Simulation summary

KSbSe2 (001) [#13] (slab thickness = 6.3 Å) was studied in HSE06@PBE, where its calculated band-gap energy equals 1.7 eV.
alpha-NaS (10-10) [#189] (slab thickness = 17.7 Å) was studied in PBE, where its electron affinity equals 3.5 eV.
Within r²SCAN, beta-HgS [#216] is found to have an isotropic aggregate VP of 3.234 km s⁻¹, a transverse elastic wave velocity in the polycrystal of 1.388 km s⁻¹ and a Debye temperature from elastic wave velocities of 157.5 K. Experimentally, HgS (cinnabar, P3121) has a longitudinal speed of sound of 2.4 km/s and a transverse speed of sound of 1.27 km/s. Experimentally, HgS (phase not stated) has a Debye temperature of 152 K (calorimetric, extrapolated to 0 K).
I substituting for Se (site 1 of 3) in a sheet of Sb2Se3 (5.56% I) was studied in WC, where its M_tot per cell equals 1 Bohr magnetons and its largest local magnetic moment (spin contribution) equals 0.565 Bohr magnetons.
A neutral Ge vacancy (V_Ge) (site 4 of 5) in GeC [#156] (30-atom host supercell) was studied in HSE06, where its calculated occupied-unoccupied gap equals 0.717 eV and its largest local magnetic moment (spin contribution) equals 0.473 Bohr magnetons.
Within MACE-MPA-0 (machine-learned potential), MgCd2ZnTeSe3 [P1] is found to have a mean atomic volume of 29 Å³ per atom.
Within LDA, ZrSe2 (100) [#14] (slab thickness = 6.4 Å) is found to have an E_vac − EF of 5.3 eV. In the lab, ZrSe2 (P-3m1) shows a work function of 5.22 eV (single crystal, (001) face, photoemission).
Within MACE-MPA-0 (machine-learned potential), CoFe [#65] is found to have a mean atomic volume of 12 Å³ per atom. In experiments on CoFe (Pm-3m), the volume is 11.66 Å³/atom (diffraction).
ScLaBiFeO6 [R3] was studied in r2SCAN+rVV10 (remark: not the ground state), where its largest local magnetic moment (spin contribution) equals 3.842 Bohr magnetons.
Within RPBE, zinc-blende AlSb (110) (slab thickness = 17.6 Å) is found to have a surface energy σ of 0.5 J/m2.
Within LDA (VWN)+SOC, hcp Ru (0001) [#194] (slab thickness = 10.6 Å) is found to have an average DOS within approximately ±0.2 eV of the Fermi level of 1.136 states/eV per atom.
Within TPSS, SrAuSi3 [#107] is found to have an average DOS within approximately ±0.4 eV of the Fermi level of 0.284 states/eV per atom.